Computed values

Ba2TiTaO6 in P4/mmm was studied in DFT-PBEsol, where its volume per atom equals 13.2 Å3/atom.

Within DFT (LDA), ordered In$_{0.5}$Al$_{0.5}$As$_{0.5}$Sb$_{0.5}$ in #156 (-1% strain applied along the [11$\bar{2}$0] axis) is found to have a cell length a of 4.263 Å, a c of 7.094 Å, a crystal density of 5.067 g/cc, a mean nearest-neighbor separation of 2.586 Å, a shortest As–neighbor distance in the first coordination shell of 2.540 Å and a longest As–X distance (X = first-shell neighbor) of 2.615 Å.

HfO2 in Pca21 was studied in DFT-PBEsol (remark: doubtful: it includes the strain energy of another functional's geometry), where its formation enthalpy equals -3.54 eV atom⁻¹. In the lab, HfO2 (phase not stated) shows a formation enthalpy of -1113 kJ/mol, or -3.845 eV/atom (298 K).

Within r²SCAN+D3(BJ), CdS in #187 is found to have a volume per atom of 20.5 Å3/atom. In the lab, CdS (F-43m) shows a volume of 24.81 Å³/atom (diffraction).